First-principles data

| compound | space group | system | experiment | theory | remark | result |
|---|---|---|---|---|---|---|
| A15 V3Ir | Pm-3n | Pt substituting for Ir, 25% Pt | - | PBEsol+DMFT | - | max. long-lived d moment (PM state) 0.162 Bohr magnetons; largest equal-time local magnetic moment of any d shell 1.862 Bohr magnetons |
| cubic BAs | F-43m | (110) surface, 6.8 Å film | BAs (cubic, F-43m): band gap = 2.1 eV (single crystal, (110) face, approximate, interior of cleaved surface, p-type, possible tip-induced band bending, scanning tunnelling spectroscopy) | HSE06@PBE | - | theoretical band-gap energy 1.26 eV |
| SrMgCu2Zn2 | P-3m1 | (11-20) surface, 4.3 Å film | - | TM | doubtful: it includes the strain energy of another functional's geometry | surface formation energy 1.15 J m-2 |
| tetragonal K₂NaScF₆ | I4/m, no. 87 | - | - | hybrid DFT (HSE06) | - | theoretical band-gap energy 9.15 eV |
| orthorhombic VPt₂Pd₆ | Fmmm, no. 69 | (1 0 0)-oriented surface, t_film = 3.8 Å | - | DFT (r2SCAN) | - | work function φ 5.03 eV |
| orthorhombic TiNi₄Cu₃ | Fmmm, no. 69 | tantalum substitutional on titanium, substitution level 1/4 | - | HSE12s | - | density of states within about 0.4 eV of the Fermi energy 0.366 states/eV per atom |
| tetragonal Sr₂Pt₃AuSi₄ | P-4m2, no. 115 | mercury substitutional on gold, substitution level 1/4 | - | hybrid DFT (HSE06) | - | energy of substitution 0.74 eV |
| bcc silver | - | - | Ag (Fm-3m): volume = 17.05 Å³/atom (293 K, diffraction) | SCAN | - | cell volume per atom 17.1 A^3/atom |
| CrMn2Co | P4/mmm | neutral Mn-on-Cr antisite, 32-atom cell, from the pure elements | - | DFT (r2SCAN) | doubtful | E_f 0.51 eV |
| tetragonal CuAl₆ | I4/mmm, no. 139 | cobalt substitutional on copper, substitution level 1/5 | - | DFT (PBEsol) | - | energy of substitution -0.88 eV |
| monoclinic CsZnBr₃ | C2/m, no. 12 | (0 0 1)-oriented surface, t_film = 5.8 Å | - | DFT (PBEsol) | - | surface formation energy 0.05 J m-2 |
| orthorhombic LaIrIn₄ | Pmma, no. 51 | (0 0 1)-oriented surface, t_film = 22.3 Å | - | hybrid DFT (HSE06) | - | theoretical band-gap energy 0.00 eV |
| Ta8Rh | - | (110) film, about 14 Å thick, with V for the outermost Ta | - | DFT (PBEsol) | - | work function φ 4.39 eV |
| rhombohedral potassium iodate | R3, no. 146 | neutral oxygen monovacancy (site 3 of 4), 40-atom supercell, referenced to the pure elements | - | r2SCAN+rVV10 | doubtful: it includes the strain energy of another functional's geometry | E_f 1.91 eV |
| orthorhombic Ti₆VRh₅ | Cmmm, no. 65 | (0 1 0)-oriented surface, t_film = 6.4 Å | - | DFT (r2SCAN) | doubtful | density of states within about 0.2 eV of the Fermi energy 0.860 states/eV per atom |
| rhombohedral Cu₆Al | R-3m, no. 166 | (11-20)-oriented surface, t_film = 6.5 Å | - | hybrid DFT (HSE06) | doubtful: it includes the strain energy of another functional's geometry | surface formation energy 1.29 J m-2 |